Simulation summary

As measured, bulk SrRu2O6 (P-31m) has a band gap of 0.4 eV (single crystal, 10 K, Ru L3 RIXS). HSEsol gives SrRu2O6(11-20) surface (P-31m) (5.2 Å film) a calculated bandgap of 0.9 eV.
DFT (PBEsol) gives the neutral N self-interstitial in Sc5InN6 (Pmmm) (48-atom cell, from the pure elements) a formation energy of 3.5 eV.